| Formula | Symmetry | System | Method | Remark | Result | experimental value |
|---|---|---|---|---|---|---|
| inverse spinel MgGa2O4 | No. 74 | - | DFT-HSE06 | - | calculated energy gap 4.5 eV | - |
| LiTiV2F15 | No. 161 | no spin | r2SCAN+U+rVV10 | - | cell volume per atom 12 Å^3/atom | - |
| TaCr2 | Fd-3m | - | DFT-r2SCAN | - | ΔE_f 0.1 eV/atom | formation enthalpy = -27 kJ/mol (at 298 K, from earlier thermochemical measurements) |
| SrCO3·H2O | No. 63 | - | r2SCAN+rVV10 | - | ΔE_f -1.9 eV/atom | - |
| BeGa2Se4 | No. 121 | - | r2SCAN+rVV10 | - | mass density 4.96 g cm⁻³; decomposition energy (negative if stable) -12 meV per atom; atomisation energy per atom 3.73 eV/atom | - |
| Ti5Sb6 | P-31c | - | DFT-r2SCAN | - | rigidity modulus 46 GPa; modulus of elasticity in tension 114 GPa | - |
| BeZnP4 | P41 | - | DFT-r2SCAN | - | magnetic moment per atom 0.0 μB per atom | - |
| Ba3SrRu2O9 | No. 194 | He_i center | DFT-r2SCAN | in a cell of 60 atoms | binding energy of a single interstitial He atom -0.47 eV; volume occupied by a single inserted He atom 5.8 Å3 | - |
| CoSbAs(100) surface | No. 14 | - | DFT-r2SCAN | - | E_ad (intact H2, r2SCAN) -0.33 eV | - |
| ZnMoO2F4 | No. 31 | - | DFT-HSE06 | - | calculated energy gap 1.4 eV | - |
| Ba32Ga12O | P1 | - | r2SCAN+rVV10 | - | mass density 4.74 g cm⁻³; decomposition energy (negative if stable) 16 meV per atom; atomisation energy per atom 2.84 eV/atom; DOS at the Fermi level 0.48 per eV per atom | - |
| NaLa2Pt3As3 | R-3c | - | DFT-r2SCAN | - | bulk modulus B_0 96 GPa | - |